First-principles data

wurtzite gallium phosphide was studied in GFN1-xTB (tight binding), where its shear modulus (Hill average) equals 39.29 GPa, its Young's modulus (Hill average) equals 99.09 GPa, its elastic constant C11 equals 126.0 GPa, its elastic constant C12 equals 46.16 GPa, its elastic constant C13 equals 32.71 GPa and its elastic constant C33 equals 146.6 GPa. In experiments on GaP (F-43m), the shear modulus is 55.3 GPa (isotropic average of measured elastic constants) and the Young's modulus is 142 GPa.
ordered Mg0.75Zn0.25O (space group Pmm2) (biaxially strained by -1.5% in the (010) plane) was studied in PET-OMat-S (machine-learned potential), where its energy relative to the unstrained cell equals 4.033 meV/atom and its mean in-plane stress, positive in tension equals -3.866 GPa.
Within LAK, cobalt monogermanide (space group P213) (cell parameters taken from CoSi) is found to have a calculated band gap of 0.00 eV. Experimentally, unstrained CoGe (P213) has a band gap of 0 eV (metallic, no gap).
AgAl8CuNi2Pt4 (space group Imm2) was studied in PBE, where its volume equals 14.1 Å³ per atom.
IrPt (space group R-3m) was studied in PBEsol, where its density equals 22.12 g/cm³, its mean distance to the nearest neighbour equals 2.732 Å, its lattice constant a equals 2.747 Å, its lattice constant c equals 13.35 Å and its mean distance from the Ir site to its 12 nearest neighbours equals 2.739 Å.
Within MACE-MPA-0+D3(BJ) (machine-learned potential), Al2O6SiZn (space group P-3m1) (1.5 GPa) is found to have a volume of 10.0 Å³ per atom.
Within PBE, molybdenum monocarbide (space group P63mc) (remark: doubtful: it includes the strain energy of another functional's geometry) is found to have an energy relative to the P3m1 structure of -55.51 meV/atom.
KSrCO3F (space group P-6m2) (+1.5% uniaxial strain along [0001]) was studied in PBE, where its energy relative to the unstrained cell equals 0.956 meV/atom and its uniaxial stress, positive in tension equals 1.194 GPa.
Ge2O5Sc2 (space group P-3m1) was studied in r2SCAN (remark: doubtful: it includes the strain energy of another functional's geometry), where its formation energy equals -2.26 eV per atom.
Ba2H3NO6 (space group P-62m) (biaxially strained by +3.6% in the (0001) plane) was studied in HSE06@PBE, where its calculated band gap equals 4.80 eV.
Within PBEsol, NiAs-type molybdenum mononitride (space group P63/mmc) (biaxially strained by +1.5% in the (0001) plane) is found to have a lattice constant a of 2.875 Å, a lattice constant c of 5.591 Å, a density of 9.123 g/cm³, a mean distance to the nearest neighbour of 2.170 Å, a shortest distance from N to its first shell of neighbours of 2.170 Å and a longest distance from N to its first shell of neighbours of 2.170 Å. When unstrained MoN (hexagonal) is measured, the density is 9.18 g/cm³ (theoretical (full) density).
Within rigid-ion Morse (force field), ordered Zr0.5Ti0.5O2 (space group Cmmm) (remark: without LO-TO splitting) is found to have a highest zone-center phonon frequency of 910 cm⁻¹. Experiment gives Zr0.5Ti0.5O2 (zirconium titanate, Zr/Ti disordered, Pbcn) a highest zone-centre phonon of 790 cm⁻¹ (powder, Raman spectroscopy).
Within PET-MAD-S 1.6 (machine-learned potential), InSi2SbO8 (space group I-4m2) is found to have a lowest optical phonon at the zone centre (negative if imaginary) of 127.9 cm⁻¹.
Within AM05, Ni2GeSi (space group P4/mmm) (remark: doubtful: it relaxed to a cell whose proportions differ from the given one's by over 8%) is found to have a formation energy of -0.32 eV per atom.
CaCuMgS3 (space group P-6) (uniaxial strain ∥ [0001]: +1%) was studied in PBE, where its lattice constant a equals 6.316 Å, its lattice constant c equals 3.676 Å, its density equals 2.931 g/cm³, its mean distance to the nearest neighbour equals 2.401 Å, its shortest distance from Cu to its first shell of neighbours equals 2.223 Å and its longest distance from Cu to its first shell of neighbours equals 2.223 Å.
Within PBEsol, rock-salt calcium selenide (space group Fm-3m) (uniaxial strain ∥ [111]: +1.2%) (remark: without LO-TO splitting) is found to have a highest zone-center phonon frequency of 181 cm⁻¹. In the lab, unstrained CaSe (Fm-3m) shows a highest zone-centre phonon of 168 cm⁻¹ (single crystal, infrared reflection).